Calculated properties

[PBEsol on HSE06 bands with spin–orbit coupling] wurtzite MgTe [No. 186], biaxial ε_∥ = +3%, (0001) plane: electron mobility at 300 K (mean over directions) = 374.5 cm²/(V s), electron mobility at 300 K (in the strained plane, on average) = 383.1 cm²/(V s), electron mobility at 300 K (normal to the strained plane) = 357.1 cm²/(V s), hole mobility at 300 K (mean over directions) = 52.56 cm²/(V s), hole mobility at 300 K (in the strained plane, on average) = 31.97 cm²/(V s), hole mobility at 300 K (normal to the strained plane) = 93.73 cm²/(V s)
[PBEsol on HSE06 bands with spin–orbit coupling] MgZnO2 [Pmmn]: electron mobility at 300 K (mean over directions) = 238.9 cm²/(V s), electron mobility at 300 K (in the strained plane, on average) = 252.0 cm²/(V s), electron mobility at 300 K (normal to the strained plane) = 212.7 cm²/(V s)
[PBEsol on HSE06 bands with spin–orbit coupling] trigonal Se (remark: doubtful): electron mobility at 300 K (mean over directions) = 292.8 cm²/(V s), electron mobility at 300 K (in the basal plane) = 191.4 cm²/(V s), electron mobility at 300 K (along c) = 495.4 cm²/(V s), hole mobility at 300 K (mean over directions) = 48.38 cm²/(V s), hole mobility at 300 K (in the basal plane) = 28.80 cm²/(V s), hole mobility at 300 K (along c) = 87.54 cm²/(V s); vs experimental value: electron mobility 2 cm²/(V s) (293 K), hole mobility 5 cm²/(V s) (trigonal, approximate value), hole mobility 28 cm²/(V s) (single crystal, along c, 300 K, magnetoconductivity up to 30 kG)
[PBEsol on HSE06 bands with spin–orbit coupling] wurtzite ZnSe [P63mc], +1% uniaxial strain along [1-100]: electron mobility at 300 K (mean over directions) = 726.3 cm²/(V s), electron mobility at 300 K (along the stress) = 715.0 cm²/(V s), electron mobility at 300 K (across the stress, on average) = 731.9 cm²/(V s), hole mobility at 300 K (mean over directions) = 63.90 cm²/(V s), hole mobility at 300 K (along the stress) = 51.26 cm²/(V s), hole mobility at 300 K (across the stress, on average) = 70.23 cm²/(V s); vs experimental value: unstrained ZnSe (F-43m): electron mobility 600 cm²/(V s) (295 K); unstrained ZnSe (zincblende, F-43m): hole mobility 28 cm²/(V s) (300 K, intrinsic)
[PBEsol on HSE06 bands with spin–orbit coupling] GaAlN2 [P4/nmm], at 5 GPa: electron mobility at 300 K (mean over directions) = 556.7 cm²/(V s), electron mobility at 300 K (in the basal plane) = 597.1 cm²/(V s), electron mobility at 300 K (along c) = 475.7 cm²/(V s), hole mobility at 300 K (mean over directions) = 147.2 cm²/(V s), hole mobility at 300 K (in the basal plane) = 136.1 cm²/(V s), hole mobility at 300 K (along c) = 169.3 cm²/(V s); vs experimental value: Al0.5Ga0.5N (alloy, P63mc): electron mobility 33.6 cm²/(V s) (film, doped, 1.4e+18 carriers per cm³, 295 K, Hall mobility, van der Pauw Hall effect), electron mobility 74 cm²/(V s) (film, 4.4e+18 carriers per cm³, n-type, Si-In co-doped); Al0.5Ga0.5N (alloy, wurtzite, P63mc): hole mobility 2.7 cm²/(V s) (film, 2.2e+17 carriers per cm³, p-type, Mg-doped, on AlN/sapphire template)
[PBEsol on HSE06 bands with spin–orbit coupling] ordered In0.5Ga0.5N [No. 160], P = 16 GPa: electron mobility at 300 K (mean over directions) = 1870 cm²/(V s), electron mobility at 300 K (in the basal plane) = 1696 cm²/(V s), electron mobility at 300 K (along c) = 2219 cm²/(V s), hole mobility at 300 K (mean over directions) = 85.20 cm²/(V s), hole mobility at 300 K (in the basal plane) = 109.3 cm²/(V s), hole mobility at 300 K (along c) = 36.96 cm²/(V s)
[PBEsol on HSE06 bands with spin–orbit coupling] CaMgSe2 [No. 123] (remark: doubtful): electron mobility at 300 K (mean over directions) = 87.33 cm²/(V s), electron mobility at 300 K (in the basal plane) = 82.36 cm²/(V s), electron mobility at 300 K (along c) = 97.28 cm²/(V s), electron mobility at 300 K (in the strained plane, on average) = 89.82 cm²/(V s), electron mobility at 300 K (normal to the strained plane) = 82.36 cm²/(V s)
[PBEsol on HSE06 bands with spin–orbit coupling] In2N4ScY [No. 119], biaxial ε_∥ = +1.5%, (001) plane: electron mobility at 300 K (mean over directions) = 432.9 cm²/(V s), electron mobility at 300 K (in the strained plane, on average) = 353.1 cm²/(V s), electron mobility at 300 K (normal to the strained plane) = 592.3 cm²/(V s), hole mobility at 300 K (in the strained plane, on average) = 24.64 cm²/(V s), hole mobility at 300 K (normal to the strained plane) = 77.52 cm²/(V s)
[PBEsol on HSE06 bands with spin–orbit coupling] BeCdSeTe [No. 25], uniaxial strain ∥ [001]: +0.5%: electron mobility at 300 K (mean over directions) = 471.5 cm²/(V s), electron mobility at 300 K (along the stress) = 476.6 cm²/(V s), electron mobility at 300 K (across the stress, on average) = 468.9 cm²/(V s), hole mobility at 300 K (mean over directions) = 126.2 cm²/(V s), hole mobility at 300 K (along the stress) = 88.12 cm²/(V s), hole mobility at 300 K (across the stress, on average) = 145.3 cm²/(V s)
[PBEsol on HSE06 bands with spin–orbit coupling] In2S3 [No. 44], uniaxial strain ∥ [100]: -1%: electron mobility at 300 K (mean over directions) = 162.7 cm²/(V s), electron mobility at 300 K (along the stress) = 137.9 cm²/(V s), electron mobility at 300 K (across the stress, on average) = 175.1 cm²/(V s); vs experimental value: In2S3 (β, I41/amd): electron mobility 17.6 cm²/(V s) (298 K, n-type, highest reported value)
[PBEsol on HSE06 bands with spin–orbit coupling] 2H-S2Sn, shear strain of +1.5% between the [11-20] and [1-100] directions: electron mobility at 300 K (mean over directions) = 68.39 cm²/(V s); vs experimental value: unstrained S2Sn (P-3m1): electron mobility 50 cm²/(V s) (single crystal)
[PBEsol on HSE06 bands with spin–orbit coupling] InGaAl2N4 [C2/m], at 7.5 GPa: electron mobility at 300 K (mean over directions) = 341.5 cm²/(V s)
[PBEsol on HSE06 bands with spin–orbit coupling] rutile GeO2: electron mobility at 300 K (mean over directions) = 428.6 cm²/(V s), electron mobility at 300 K (in the basal plane) = 375.8 cm²/(V s), electron mobility at 300 K (along c) = 534.3 cm²/(V s), electron mobility at 300 K (along the stress) = 375.8 cm²/(V s), electron mobility at 300 K (across the stress, on average) = 455.0 cm²/(V s)
[PBEsol on HSE06 bands with spin–orbit coupling] ordered Sc0.25Ga0.25Al0.5N [No. 6], biaxial ε_∥ = -1.5%, (100) plane: electron mobility at 300 K (mean over directions) = 593.4 cm²/(V s), electron mobility at 300 K (in the strained plane, on average) = 715.0 cm²/(V s), electron mobility at 300 K (normal to the strained plane) = 350.2 cm²/(V s)
[PBEsol on HSE06 bands with spin–orbit coupling] ordered Li2S0.5Se0.5 [No. 123]: electron mobility at 300 K (mean over directions) = 125.0 cm²/(V s), electron mobility at 300 K (in the basal plane) = 112.2 cm²/(V s), electron mobility at 300 K (along c) = 150.5 cm²/(V s)
[PBEsol on HSE06 bands with spin–orbit coupling] AlBN2 [No. 156], P = 6 GPa: electron mobility at 300 K (mean over directions) = 156.4 cm²/(V s), electron mobility at 300 K (in the basal plane) = 111.8 cm²/(V s), electron mobility at 300 K (along c) = 245.7 cm²/(V s)
[PBEsol on HSE06 bands with spin–orbit coupling] AlSbTeZn [No. 160]: electron mobility at 300 K (mean over directions) = 1334 cm²/(V s), electron mobility at 300 K (in the basal plane) = 1330 cm²/(V s), electron mobility at 300 K (along c) = 1341 cm²/(V s), hole mobility at 300 K (mean over directions) = 292.4 cm²/(V s), hole mobility at 300 K (in the basal plane) = 366.1 cm²/(V s), hole mobility at 300 K (along c) = 145.0 cm²/(V s)
[PBEsol on HSE06 bands with spin–orbit coupling] GaSc3N4 [R-3m]: electron mobility at 300 K (mean over directions) = 448.3 cm²/(V s), electron mobility at 300 K (in the basal plane) = 471.4 cm²/(V s), electron mobility at 300 K (along c) = 402.1 cm²/(V s), hole mobility at 300 K (mean over directions) = 239.8 cm²/(V s), hole mobility at 300 K (in the basal plane) = 117.7 cm²/(V s), hole mobility at 300 K (along c) = 484.2 cm²/(V s)
[PBEsol on HSE06 bands with spin–orbit coupling] O2SSc2 [No. 164], biaxial ε_∥ = +3%, (0001) plane: electron mobility at 300 K (mean over directions) = 50.49 cm²/(V s), electron mobility at 300 K (in the strained plane, on average) = 54.53 cm²/(V s), electron mobility at 300 K (normal to the strained plane) = 42.42 cm²/(V s)
[PBEsol on HSE06 bands with spin–orbit coupling] AsNaZn [No. 129]: electron mobility at 300 K (mean over directions) = 1040 cm²/(V s), electron mobility at 300 K (in the basal plane) = 1082 cm²/(V s), electron mobility at 300 K (along c) = 954.9 cm²/(V s), hole mobility at 300 K (mean over directions) = 91.61 cm²/(V s), hole mobility at 300 K (in the basal plane) = 122.3 cm²/(V s), hole mobility at 300 K (along c) = 30.23 cm²/(V s)
[PBEsol on HSE06 bands with spin–orbit coupling] BP [No. 166]: electron mobility at 300 K (mean over directions) = 520.0 cm²/(V s), electron mobility at 300 K (in the basal plane) = 432.6 cm²/(V s), electron mobility at 300 K (along c) = 694.9 cm²/(V s); vs experimental value: BP (F-43m): electron mobility 40 cm²/(V s) (300 K), electron mobility 120 cm²/(V s) (300 K, drift mobility, purest material); BP (zincblende, F-43m): electron mobility 120 cm²/(V s) (300 K, drift mobility)
[PBEsol on HSE06 bands with spin–orbit coupling] AsP3 [R3]: electron mobility at 300 K (mean over directions) = 108.4 cm²/(V s), electron mobility at 300 K (in the basal plane) = 60.85 cm²/(V s), electron mobility at 300 K (along c) = 203.4 cm²/(V s), hole mobility at 300 K (mean over directions) = 222.1 cm²/(V s), hole mobility at 300 K (in the basal plane) = 230.2 cm²/(V s), hole mobility at 300 K (along c) = 206.0 cm²/(V s)
[PBEsol on HSE06 bands with spin–orbit coupling] Mg2STe [P3m1], +0.75% biaxial strain in the (0001) plane: electron mobility at 300 K (mean over directions) = 201.8 cm²/(V s), electron mobility at 300 K (in the strained plane, on average) = 198.7 cm²/(V s), electron mobility at 300 K (normal to the strained plane) = 207.9 cm²/(V s), hole mobility at 300 K (mean over directions) = 31.57 cm²/(V s), hole mobility at 300 K (in the strained plane, on average) = 46.61 cm²/(V s)
[PBEsol on HSE06 bands with spin–orbit coupling] ordered In0.5Ga0.5S0.5Se0.5 [No. 156]: electron mobility at 300 K (mean over directions) = 542.9 cm²/(V s), electron mobility at 300 K (in the basal plane) = 504.9 cm²/(V s), electron mobility at 300 K (along c) = 618.9 cm²/(V s), electron mobility at 300 K (in the strained plane, on average) = 504.9 cm²/(V s), electron mobility at 300 K (normal to the strained plane) = 618.9 cm²/(V s), hole mobility at 300 K (mean over directions) = 75.50 cm²/(V s)